First-principles data

DFT (r2SCAN) run on Ga2In2P3As (Amm2) finished: length of lattice vector a = 4.046 Å, b-axis length = 8.064 Å, unit-cell parameter c = 11.53 Å, mass per unit volume = 4.741 g/cm³, nearest-neighbor distance averaged over all atoms = 2.438 Å, average distance from Ga to its 4 nearest neighbors = 2.413 Å
DFT (PBEsol) run on AlGa4Sb5 (Cm) finished: length of lattice vector a = 7.482 Å, b-axis length = 4.350 Å, unit-cell parameter c = 17.80 Å, mass per unit volume = 5.294 g/cm³, nearest-neighbor distance averaged over all atoms = 2.645 Å, average distance from Al to its 4 nearest neighbors = 2.659 Å
DFT (PBE) run on Ta4ZrC5 (R-3m), Na dopant on a Zr site, 1 in every 4 substituted finished: length of lattice vector a = 3.190 Å, unit-cell parameter c = 39.30 Å, mean distance between the dopant and its 6 nearest neighbours = 2.386 Å, atomic volume change ΔΩ/Ω0 = 0.127 %
DFT (PBEsol) run on MgCaLi4Si2 (R3m) finished: length of lattice vector a = 4.489 Å, unit-cell parameter c = 25.17 Å
DFT (r2SCAN) run on TaYSi2 (Pmc2_1), Hf dopant on a Ta site, 25% Hf-doped finished: length of lattice vector a = 3.801 Å, b-axis length = 5.381 Å, unit-cell parameter c = 7.084 Å, mean distance between the dopant and its 7 nearest neighbours = 2.829 Å, atomic volume change ΔΩ/Ω0 = 1.719 %
DFT (PBEsol) run on Ge2BiSb3Te8 (P1) finished: length of lattice vector a = 4.231 Å, b-axis length = 7.301 Å, unit-cell parameter c = 13.50 Å
DFT (r2SCAN) run on Na6O2BrCl (Fm-3m), S dopant on a Cl site, 1 in every 4 substituted finished: length of lattice vector a = 8.985 Å, mean distance between the dopant and its 12 nearest neighbours = 3.064 Å, atomic volume change ΔΩ/Ω0 = -0.220 %
DFT (PBEsol) run on ZnSiN2 (R-3m) finished: length of lattice vector a = 2.824 Å, unit-cell parameter c = 14.87 Å, mass per unit volume = 5.890 g/cm³, nearest-neighbor distance averaged over all atoms = 1.988 Å, smallest interatomic separation = 1.920 Å
DFT (r2SCAN) run on Zn2Cd2S3Se (Pm), Sb dopant on a S site (site 2 of 3), 16.7% Sb-doped finished: length of lattice vector a = 7.011 Å, b-axis length = 4.136 Å, unit-cell parameter c = 7.063 Å, mean distance between the dopant and its 4 nearest neighbours = 2.616 Å, atomic volume change ΔΩ/Ω0 = 4.605 %
DFT (r2SCAN) run on lonsdaleite (C) finished: length of lattice vector a = 2.505 Å, unit-cell parameter c = 4.172 Å, mass per unit volume = 3.518 g/cm³, nearest-neighbor distance averaged over all atoms = 1.538 Å, average distance from C to its 4 nearest neighbors = 1.544 Å; vs observed: a = 2.52, c = 4.12 Å (diffraction); C (phase not stated): density = 3.52 g/cm³ (single crystal, 298 K, listed as crystal)
DFT (r2SCAN) run on kesterite SnZnCu2S4 finished: length of lattice vector a = 5.413 Å, unit-cell parameter c = 10.82 Å; vs observed: a = 5.436 Å (tetragonal)
r2SCAN+D3(BJ) run on GaInSe2 (P3m1) finished: length of lattice vector a = 3.882 Å, unit-cell parameter c = 24.76 Å
DFT (LDA) run on Ag7Li (Fm-3m), Au dopant on an Ag site (next to 12 Ag), 1 in every 28 substituted finished: length of lattice vector a = 7.962 Å, mean distance between the dopant and its 12 nearest neighbours = 2.821 Å, atomic volume change ΔΩ/Ω0 = 0.162 %
DFT (PBE) run on YGa6InN8 (P-42m) finished: length of lattice vector a = 4.705 Å, unit-cell parameter c = 9.410 Å
DFT (PBEsol) run on wurtzite BeTe (P63mc) finished: length of lattice vector a = 3.948 Å, unit-cell parameter c = 6.520 Å
r2SCAN+D3(BJ) run on MoWS2Se2 (Pm) finished: length of lattice vector a = 5.598 Å, b-axis length = 3.234 Å, unit-cell parameter c = 12.75 Å, conventional-cell β = 90.03 degrees
DFT (PBE) run on HfSTe, sheet, with +2% equibiaxial strain applied in the sheet plane finished: length of lattice vector a = 3.875 Å, thickness d from the bottommost to the topmost atom = 3.127 Å
DFT (r2SCAN) run on GaTh2H4 (I4/mcm) finished: length of lattice vector a = 7.554 Å, unit-cell parameter c = 6.525 Å
DFT (PBEsol) run on SnCs2BrI5 (I4mm) finished: length of lattice vector a = 8.125 Å, unit-cell parameter c = 11.43 Å
DFT (PBEsol) run on NbLiO3 (P4mm) finished: length of lattice vector a = 3.897 Å, unit-cell parameter c = 4.075 Å, mass per unit volume = 3.966 g/cm³, nearest-neighbor distance averaged over all atoms = 1.925 Å, average distance from Nb to its 5 nearest neighbors = 1.941 Å; vs observed: NbLiO3 (R3c): density = 4.63 g/cm³ (single crystal)
DFT (r2SCAN) run on Ti3CN2 (Cmmm) finished: length of lattice vector a = 4.264 Å, b-axis length = 12.81 Å, unit-cell parameter c = 4.270 Å, mass per unit volume = 5.228 g/cm³, nearest-neighbor distance averaged over all atoms = 2.126 Å, smallest interatomic separation = 2.121 Å
DFT (PBEsol) run on GeSi2N4 (P2_1/m) finished: length of lattice vector a = 7.742 Å, b-axis length = 2.965 Å, unit-cell parameter c = 7.772 Å, mass per unit volume = 3.959 g/cm³, nearest-neighbor distance averaged over all atoms = 1.749 Å, conventional-cell β = 119.6 degrees
DFT (PBEsol) run on LaH2F (P6/mmm) finished: length of lattice vector a = 4.142 Å, unit-cell parameter c = 4.620 Å, mass per unit volume = 3.869 g/cm³, nearest-neighbor distance averaged over all atoms = 2.351 Å, smallest interatomic separation = 2.310 Å
DFT (PBEsol) run on Co2W2CSe (Pmn2_1) finished: length of lattice vector a = 3.818 Å, b-axis length = 5.551 Å, unit-cell parameter c = 6.696 Å, mass per unit volume = 13.49 g/cm³, nearest-neighbor distance averaged over all atoms = 2.070 Å, smallest interatomic separation = 1.933 Å
DFT (PBE) run on Sn2Au4K (I4/mcm) finished: length of lattice vector a = 9.078 Å, unit-cell parameter c = 8.374 Å
DFT (PBEsol) run on monoclinic GaAlO3 (C2/m) finished: length of lattice vector a = 12.03 Å, b-axis length = 2.965 Å, unit-cell parameter c = 5.732 Å, mass per unit volume = 4.850 g/cm³, nearest-neighbor distance averaged over all atoms = 1.848 Å, conventional-cell β = 104.2 degrees
DFT (PBE) run on Al3Ga (C2/m) finished: length of lattice vector a = 9.607 Å, b-axis length = 2.926 Å, unit-cell parameter c = 4.922 Å, mass per unit volume = 3.677 g/cm³, nearest-neighbor distance averaged over all atoms = 2.858 Å, conventional-cell β = 100.5 degrees
DFT (PBE) run on Ga2AlAs3 (Imm2) finished: length of lattice vector a = 4.076 Å, b-axis length = 12.21 Å, unit-cell parameter c = 5.750 Å, mass per unit volume = 4.539 g/cm³, nearest-neighbor distance averaged over all atoms = 2.488 Å, smallest interatomic separation = 2.483 Å
DFT (PBE) run on SnAgSe2 (R-3m), Cl dopant on a Se site, 1 in every 14 substituted finished: length of lattice vector a = 4.094 Å, unit-cell parameter c = 19.70 Å, mean distance between the dopant and its 6 nearest neighbours = 2.985 Å, atomic volume change ΔΩ/Ω0 = 0.975 %
DFT (r2SCAN) run on TiNbO4 (Pmma), Ru substituting for Ti, 1 in 4 finished: length of lattice vector a = 3.830 Å, b-axis length = 5.804 Å, unit-cell parameter c = 9.386 Å, mean distance between the dopant and its 5 nearest neighbours = 2.063 Å, atomic volume change ΔΩ/Ω0 = -4.265 %
DFT (PBE) run on CsBSe3 (P2_1/c) finished: length of lattice vector a = 7.781 Å, b-axis length = 13.07 Å, unit-cell parameter c = 6.288 Å, mass per unit volume = 4.087 g/cm³, nearest-neighbor distance averaged over all atoms = 2.396 Å, conventional-cell β = 104.7 degrees; vs observed: a = 7.57, b = 12.791, c = 6.171 Å (X-ray diffraction, on the paper's own axes)
PBE+D3(BJ) run on Mo2SSe2Te (P3m1), ε_biaxial = +1.6%, strain plane (0001) finished: length of lattice vector a = 3.349 Å, unit-cell parameter c = 12.72 Å